DFT results

SevenNet-0 (machine-learned potential) predicts that a 2D sheet of BiTeCl (uniaxial strain of +0.8% parallel to the shortest primitive vector) has a lowest zone-center optical phonon frequency (negative if imaginary) of 56.51 1/cm.

optB88-vdW gives ordered MoS0.5Se1.5 in P3m1 a calculated E_g^dir of 1.009 eV.

Experiment gives Cd0.5Zn0.5Se (alloy, F-43m) a band gap of 2.1 eV (experimental value quoted from Adachi's 2009 compilation). HSE06@PBE gives ordered Cd0.5Zn0.5Se in P6_3mc a calculated E_g^dir of 1.613 eV.

DFT-PBE gives Ru2FePb in Fm-3m a largest local magnetic moment (spin contribution) of 3.123 μ_B, a ν_H of 0.333, an isotropic aggregate V_P of 4.743 km s⁻¹, a S-wave velocity of the polycrystalline material of 2.374 km s⁻¹ and an elastic-constant Debye temperature T_D of 316.5 K.

LAK predicts that Pd4Se in P-42_1c has an electronic DOS in a window of about ±0.2 eV centered on the Fermi energy of 0.456 states/eV per atom.

optB88-vdW predicts that WSeTe in P6_3mc (under biaxial strain of -1.5% in the (0001) plane) has a calculated E_g of 0.88 eV.

DFT-PBEsol predicts that ordered W0.5Mo0.5B2 in R-3m ((10-10) in-plane biaxial strain of +1.5%, no out-of-plane cell relaxation) has a calculated E_g of 0.00 eV.

PBE+D3(BJ) predicts that ordered W0.25Mo0.75S2 in Imm2 (under biaxial strain of +1.5% in the (010) plane) has a lattice parameter a of 3.197 angstrom, a b of 24.05 angstrom, a cell length c of 5.538 angstrom, a density ρ of 5.680 g/cm^3, an average nearest-neighbor distance of 2.410 angstrom and a min. Mo–1NN distance of 2.410 angstrom.